Simulation summary

[GGA-PBEsol] cubic RuSe2: cell length a = 5.919 Å; vs experiment: a = 5.92 Å (C2 (pyrite type))
[HSEsol] YbB6 [Pm-3m]: net magnetization = 0.00 μB per atom
[r2SCAN+D4] Na2MnGe2Se6 [I4/mcm]: spin magnetic moment of Mn = 4.29 μB
[HSE06] NaClO3 [P2_13]: mean atomic volume = 14.5 A^3/atom; vs experiment: volume 14.18 Å³/atom (diffraction)
[r2SCANh] eskolaite (Cr2O3): calculated bandgap = 3.99 eV; vs experiment: band gap 3.3 eV (mostly optical)
[AM05] γ-CuI [F-43m]: vL = 3.39 km s⁻¹, transverse sound velocity vt = 1.71 km s⁻¹, characteristic Debye temperature Θ = 189 K; vs experiment: longitudinal speed of sound 2.797 km/s (zincblende, single crystal, 300 K, Hill average of single-crystal constants, ultrasonic pulse), Debye temperature 181 K (zincblende)
[r2SCAN+D4] A-type Pr2O3 [P-3m1]: E_f = -3.60 eV per atom; vs experiment: formation enthalpy -1833 kJ/mol (trigonal)
[optB86b-vdW] Ba2In2Se5 [Pbca]: E_f = -1.30 eV per atom
[GGA-PBE] alpha-Co2Si: mean atomic volume = 10.6 A^3/atom; vs experiment: volume 10.89 Å³/atom (diffraction)
[rVV10] rutile ZnF2 (remark: without LO-TO splitting): top zone-centre optical mode = 498 cm⁻¹; vs experiment: highest zone-centre phonon 522 cm⁻¹ (polarized Raman scattering at room temperature)
[LAK] LaV2Al20 [Fd-3m]: cell length a = 14.518 Å; vs experiment: a = 14.622 Å (diffraction)
[r²SCAN] GdN [Fm-3m]: spin magnetic moment of Gd = 6.93 μB; vs experiment: GdN (Fm-3m): ordered moment 7 μB (film, 79.4 nm, for Gd, SQUID saturation magnetisation)
[GGA-PBEsol] ZrSiS [P4/nmm]: isotropic shear modulus = 97.1 GPa, isotropic Young's modulus = 237 GPa, isotropic Poisson ratio ν = 0.220, elastic modulus C11 = 273 GPa, elastic modulus C12 = 83.5 GPa, elastic modulus C13 = 82.5 GPa
[vdW-DF2] Sr2PbO4-type Cd2SnO4: E_f = -1.46 eV per atom
[LC-ωPBE] beta-Ga2O3, on the r2SCAN structure: calculated bandgap = 9.76 eV; vs experiment: band gap 4.8 eV (approximate)
[MS2] V2AlC MAX phase: isotropic shear modulus = 137 GPa, isotropic Young's modulus = 330 GPa, isotropic Poisson ratio ν = 0.203, elastic modulus C11 = 348 GPa, elastic modulus C12 = 82.7 GPa, elastic modulus C13 = 117 GPa; vs experiment: shear modulus 116 GPa (polycrystal, ultrasonic speeds of sound), Young's modulus 277 GPa (polycrystal, ultrasonic speeds of sound), Poisson's ratio 0.2 (211 MAX phase)